We ran r²SCAN on trigonal Ge<sub>2</sub>Si (P3m1) (-2.25% (0001) biaxial strain) and found that its unit-cell parameter a is 3.861 angstrom, its c is 9.750 angstrom, its D<sub>calc</sub> is 4.572 g/cm^3, its avg. NN distance r<sub>NN</sub> is 2.381 angstrom, its minimum first-shell coordination distance d<sub>min</sub> of Si is 2.373 angstrom and its longest Si bond length in the first coordination shell is 2.398 angstrom.
When tetragonal TaCuGa<sub>2</sub> (P4/mmm) is calculated with r²SCAN, the unit-cell parameter a is 3.926 angstrom, the c is 3.783 angstrom, the D<sub>calc</sub> is 10.93 g/cm^3 and the avg. NN distance r<sub>NN</sub> is 2.726 angstrom.
We ran r²SCAN on tetragonal Li<sub>2</sub>MgHgAs<sub>2</sub> (P-4m2) and found that its unit-cell parameter a is 4.415 angstrom, its c is 6.203 angstrom, its D<sub>calc</sub> is 5.338 g/cm^3 and its avg. NN distance r<sub>NN</sub> is 2.684 angstrom.
When SrPtGe3 (Fmm2) is calculated with GGA-PBEsol, the unit-cell parameter a is 6.322 angstrom, the unit-cell edge length b is 6.367 angstrom, the c is 10.06 angstrom, the D<sub>calc</sub> is 8.213 g/cm^3, the avg. NN distance r<sub>NN</sub> is 2.643 angstrom and the Pt–neighbour distance averaged over the 5 closest atoms is 2.489 angstrom.
We ran r²SCAN on rhombohedral SnGe<sub>2</sub>Si<sub>2</sub> (R3m) and found that its unit-cell parameter a is 4.075 angstrom, its c is 49.99 angstrom, its D<sub>calc</sub> is 4.437 g/cm^3 and its avg. NN distance r<sub>NN</sub> is 2.442 angstrom.
We ran r²SCAN on cubic Ni<sub>4</sub>AlGe<sub>3</sub> (Im-3m) and found that its unit-cell parameter a is 5.809 angstrom, its D<sub>calc</sub> is 8.127 g/cm^3 and its avg. NN distance r<sub>NN</sub> is 2.515 angstrom.
When tetragonal LaCr<sub>2</sub>Si<sub>2</sub>C (P4/mmm) is calculated with r²SCAN, the unit-cell parameter a is 4.001 angstrom, the c is 5.435 angstrom, the D<sub>calc</sub> is 5.938 g/cm^3, the avg. NN distance r<sub>NN</sub> is 2.269 angstrom and the Si–neighbour distance averaged over the 14 closest atoms is 2.881 angstrom. When LaCr2Si2C (P4/mmm) is measured, a = 4.063, c = 5.43 Å (polycrystal, powder XRD).
When tetragonal La<sub>3</sub>Ga<sub>2</sub> (I4/mmm) is calculated with r²SCAN, the unit-cell parameter a is 3.858 angstrom, the c is 19.06 angstrom, the D<sub>calc</sub> is 6.509 g/cm^3, the avg. NN distance r<sub>NN</sub> is 3.219 angstrom, the minimum first-shell coordination distance d<sub>min</sub> of La is 3.192 angstrom and the longest La bond length in the first coordination shell is 4.059 angstrom.
We ran r²SCAN on orthorhombic Mg<sub>3</sub>SSe<sub>2</sub> (Immm) (+2% (001) biaxial strain) and found that its unit-cell parameter a is 3.873 angstrom, its unit-cell edge length b is 5.488 angstrom, its c is 11.30 angstrom, its D<sub>calc</sub> is 3.637 g/cm^3, its avg. NN distance r<sub>NN</sub> is 2.671 angstrom and its minimum first-shell coordination distance d<sub>min</sub> of Se is 2.705 angstrom.
When tetragonal SnPb<sub>5</sub>Si<sub>2</sub> (I-4) is calculated with r²SCAN, the unit-cell parameter a is 6.548 angstrom, the c is 12.96 angstrom, the D<sub>calc</sub> is 7.240 g/cm^3, the avg. NN distance r<sub>NN</sub> is 2.767 angstrom and the Si–neighbour distance averaged over the 4 closest atoms is 2.706 angstrom.
We ran r²SCAN on trigonal In<sub>3</sub>Ga<sub>2</sub>AlN<sub>6</sub> (P3m1) and found that its unit-cell parameter a is 3.344 angstrom, its c is 16.45 angstrom, its D<sub>calc</sub> is 6.201 g/cm^3 and its avg. NN distance r<sub>NN</sub> is 2.004 angstrom.
We ran r²SCAN on wurtzite ZnSe (-0.5% uniaxial deformation along [11-20]) and found that its unit-cell parameter a is 4.000 angstrom, its c is 6.577 angstrom, its D<sub>calc</sub> is 5.278 g/cm^3, its avg. NN distance r<sub>NN</sub> is 2.450 angstrom, its minimum first-shell coordination distance d<sub>min</sub> of Zn is 2.450 angstrom and its longest Zn bond length in the first coordination shell is 2.457 angstrom. In experiments on unstrained ZnSe (wurtzite, P63mc), a = 4 Å (metastable phase) and the density is 5.26 g/cm³ (300 K).
We ran r²SCAN on tetragonal CoPtSi<sub>4</sub> (P4/mmm) (at 3 GPa) and found that its unit-cell parameter a is 3.791 angstrom, its c is 5.785 angstrom, its D<sub>calc</sub> is 7.316 g/cm^3, its avg. NN distance r<sub>NN</sub> is 2.330 angstrom, its minimum first-shell coordination distance d<sub>min</sub> of Pt is 2.472 angstrom and its longest Pt bond length in the first coordination shell is 2.472 angstrom.
When orthorhombic AlBP<sub>2</sub> (Pmn2<sub>1</sub>) (+1.5% uniaxial deformation along [100]) is calculated with r²SCAN, the unit-cell parameter a is 3.522 angstrom, the unit-cell edge length b is 6.294 angstrom, the c is 5.731 angstrom, the D<sub>calc</sub> is 2.607 g/cm^3, the avg. NN distance r<sub>NN</sub> is 2.076 angstrom and the minimum first-shell coordination distance d<sub>min</sub> of B is 1.973 angstrom.
When Ga5AlAs4Sb2 (P3m1) is calculated with r²SCAN, the unit-cell parameter a is 4.107 angstrom, the c is 20.35 angstrom, the D<sub>calc</sub> is 5.131 g/cm^3 and the avg. NN distance r<sub>NN</sub> is 2.490 angstrom.
We ran r²SCAN+D3(BJ) on 1T-SiTe2 (P-3m1) (+1% uniaxial strain along [11-20]) and found that its unit-cell parameter a is 3.769 angstrom, its c is 6.729 angstrom, its D<sub>calc</sub> is 5.635 g/cm^3, its avg. NN distance r<sub>NN</sub> is 2.705 angstrom, its minimum first-shell coordination distance d<sub>min</sub> of Si is 2.705 angstrom and its longest Si bond length in the first coordination shell is 2.714 angstrom. As measured, unstrained SiTe2 (CdI2 type, P-3m1) has a density of 4.39 g/cm³ (pycnometry).
When triclinic Ba<sub>2</sub>Sr<sub>2</sub>Ti<sub>2</sub>Te<sub>7</sub>Se (P1) is calculated with GGA-PBEsol, the unit-cell parameter a is 7.307 angstrom, the unit-cell edge length b is 7.358 angstrom, the c is 9.379 angstrom, the D<sub>calc</sub> is 5.262 g/cm^3, the avg. NN distance r<sub>NN</sub> is 2.759 angstrom and the minimum first-shell coordination distance d<sub>min</sub> of Te is 2.560 angstrom.
When BaCaBeSb2 (Cmc21) is calculated with r²SCAN, the unit-cell parameter a is 4.556 angstrom, the unit-cell edge length b is 17.98 angstrom, the c is 7.359 angstrom, the D<sub>calc</sub> is 4.737 g/cm^3, the avg. NN distance r<sub>NN</sub> is 2.914 angstrom and the minimum first-shell coordination distance d<sub>min</sub> of Sb is 2.663 angstrom.
We ran r²SCAN on monoclinic Ag<sub>2</sub>B<sub>2</sub>TeS<sub>2</sub>Se (C2) and found that its unit-cell parameter a is 10.30 angstrom, its unit-cell edge length b is 5.469 angstrom, its c is 6.141 angstrom, its D<sub>calc</sub> is 5.692 g/cm^3, its avg. NN distance r<sub>NN</sub> is 2.151 angstrom and its conventional unit cell angle β is 121.0 °.
We ran r²SCAN on Ba2Zn4Bi3P (C222) (-1.5% biaxial strain in the (001) plane) and found that its unit-cell parameter a is 7.054 angstrom, its unit-cell edge length b is 10.35 angstrom, its c is 7.054 angstrom, its D<sub>calc</sub> is 7.700 g/cm^3, its avg. NN distance r<sub>NN</sub> is 2.829 angstrom and its minimum first-shell coordination distance d<sub>min</sub> of P is 2.572 angstrom.
When rhombohedral Al<sub>5</sub>P<sub>2</sub>AsSb<sub>2</sub> (R3m) is calculated with r²SCAN, the unit-cell parameter a is 4.094 angstrom, the c is 50.37 angstrom, the D<sub>calc</sub> is 3.511 g/cm^3 and the avg. NN distance r<sub>NN</sub> is 2.464 angstrom.
We ran r²SCAN on tetragonal Al<sub>2</sub>CO (P-4m2) and found that its unit-cell parameter a is 3.272 angstrom, its c is 4.133 angstrom, its D<sub>calc</sub> is 3.075 g/cm^3, its avg. NN distance r<sub>NN</sub> is 1.924 angstrom, its minimum first-shell coordination distance d<sub>min</sub> of O is 1.959 angstrom and its longest O bond length in the first coordination shell is 1.959 angstrom. As measured, Al2CO (wurtzite, P63mc) has a density of 3.09 g/cm³ (X-ray density).
When orthorhombic SiGe<sub>2</sub>S<sub>6</sub> (Fdd2) is calculated with r²SCAN (remark: doubtful: two programs disagree under PBEsol), the unit-cell parameter a is 11.16 angstrom and the c is 7.956 angstrom.
When Sr2ZrTiO6 (C2/m) (+1.6% biaxial strain in the (001) plane) is calculated with r²SCAN, the unit-cell parameter a is 9.958 angstrom, the unit-cell edge length b is 5.761 angstrom, the c is 5.688 angstrom, the D<sub>calc</sub> is 5.171 g/cm^3, the avg. NN distance r<sub>NN</sub> is 2.103 angstrom and the minimum first-shell coordination distance d<sub>min</sub> of Sr is 2.546 angstrom.
We ran r²SCAN on Ge2BiSbSe5 (Cm) (+1% uniaxial strain along [100]) and found that its unit-cell parameter a is 12.98 angstrom, its unit-cell edge length b is 5.749 angstrom, its c is 9.137 angstrom, its D<sub>calc</sub> is 5.789 g/cm^3, its avg. NN distance r<sub>NN</sub> is 2.610 angstrom and its minimum first-shell coordination distance d<sub>min</sub> of Se is 2.488 angstrom.
We ran r²SCAN on trigonal InAl<sub>3</sub>P<sub>3</sub>As (P3m1) and found that its unit-cell parameter a is 3.973 angstrom, its c is 13.09 angstrom, its D<sub>calc</sub> is 3.375 g/cm^3 and its avg. NN distance r<sub>NN</sub> is 2.407 angstrom.
We ran HSE on tetragonal CdSnZn<sub>2</sub>Te<sub>4</sub> (I-4) (-0.75% uniaxial deformation along [001]) and found that its unit-cell parameter a is 6.603 angstrom, its c is 12.61 angstrom, its D<sub>calc</sub> is 5.272 g/cm^3, its avg. NN distance r<sub>NN</sub> is 2.746 angstrom, its minimum first-shell coordination distance d<sub>min</sub> of Sn is 3.081 angstrom and its longest Sn bond length in the first coordination shell is 3.081 angstrom.
When tetragonal ZnGeP<sub>2</sub> (P-4m2) is calculated with r²SCAN, the unit-cell parameter a is 3.806 angstrom, the c is 5.483 angstrom, the D<sub>calc</sub> is 4.180 g/cm^3 and the avg. NN distance r<sub>NN</sub> is 2.341 angstrom. As measured, ZnGeP2 (I-42d) has a density of 4.12 g/cm³ (single crystal).
When tetragonal Rh<sub>3</sub>Sn (I4/mmm) is calculated with r²SCAN, the unit-cell parameter a is 3.989 angstrom, the c is 7.593 angstrom, the D<sub>calc</sub> is 11.75 g/cm^3, the avg. NN distance r<sub>NN</sub> is 2.753 angstrom, the minimum first-shell coordination distance d<sub>min</sub> of Sn is 2.753 angstrom and the longest Sn bond length in the first coordination shell is 2.821 angstrom.
We ran r²SCAN on MoPd4 (R-3m) (+1.5% biaxial strain in the (0001) plane) and found that its unit-cell parameter a is 2.805 angstrom, its c is 33.61 angstrom, its D<sub>calc</sub> is 11.35 g/cm^3, its avg. NN distance r<sub>NN</sub> is 2.749 angstrom, its minimum first-shell coordination distance d<sub>min</sub> of Mo is 2.721 angstrom and its longest Mo bond length in the first coordination shell is 2.805 angstrom.
When orthorhombic CdZn<sub>2</sub>S<sub>2</sub>Se (C222) (+0.5% (001) biaxial strain) is calculated with HSE, the unit-cell parameter a is 3.833 angstrom, the unit-cell edge length b is 7.078 angstrom, the c is 9.080 angstrom, the D<sub>calc</sub> is 5.207 g/cm^3, the avg. NN distance r<sub>NN</sub> is 2.441 angstrom and the minimum first-shell coordination distance d<sub>min</sub> of Cd is 2.576 angstrom.
We ran r²SCAN on 6H-SiC and found that its unit-cell parameter a is 3.078 angstrom, its c is 15.10 angstrom, its D<sub>calc</sub> is 3.225 g/cm^3, its avg. NN distance r<sub>NN</sub> is 1.885 angstrom, its minimum first-shell coordination distance d<sub>min</sub> of C is 1.884 angstrom and its longest C bond length in the first coordination shell is 1.893 angstrom. When SiC (P63mc) is measured, a = 3.086, c = 15.117 Å (6-layer polytype, 300 K, listed as wurtzite, but c matches 6H) and the density is 3.211 g/cm³ (6H, 293 K).